Simulation summary

When TiGeO4 (Cmmm, No. 65) is calculated with r²SCAN, the volume is 9.9 Å3/atom.
We ran r²SCAN on TiTa4S10 (R3m, No. 160) and found that its volume is 20.6 Å3/atom.
We ran r2SCAN+rVV10 on MgHf2N3 (Pnma, No. 62) and found that its volume is 11.1 Å3/atom.
When Cu2ZrTe3 (C2/m) is calculated with r2SCAN+rVV10, the volume is 24.8 Å3/atom.
We ran r²SCAN on MgHfCu4 (F-43m) and found that its volume is 14.1 Å3/atom.
When BaGaN (P4/nmm) is calculated with r²SCAN, the volume is 22.1 Å3/atom.
When MgHg2S3 (Imm2, No. 44) is calculated with PBE0, the volume is 24.8 Å3/atom.
We ran r2SCAN+U on Zn2WO4 (C2/c) and found that its volume is 13.4 Å3/atom.
We ran HSEsol on Mg3InGaO6 (R3m, No. 160) and found that its volume is 11.5 Å3/atom.
We ran r²SCAN on ErAu2 (I4/mmm, No. 139) and found that its volume is 20.2 Å3/atom. Experimentally, it has a volume of 19.94 Å³/atom (diffraction).
When Ni4Cu4Zn (I4/mmm) is calculated with r²SCAN, the volume is 11.1 Å3/atom.
When TmFe4Ge2 (P4_2/mnm, No. 136) is calculated with r²SCAN, the volume is 14.9 Å3/atom.
We ran r2SCAN+rVV10 on Sc12Ni6Te (Im-3) and found that its volume is 19.2 Å3/atom.
When cubic KTaO3 is calculated with DFT-LDA, the volume is 12.3 Å3/atom. When it is measured, the volume is 12.69 Å³/atom (298 K, diffraction).
We ran r²SCAN on HfZr3O (Pm-3m, No. 221) and found that its volume is 18.6 Å3/atom.
When DyPd7Au4 (P4/mmm, No. 123) is calculated with r²SCAN, the volume is 16.5 Å3/atom.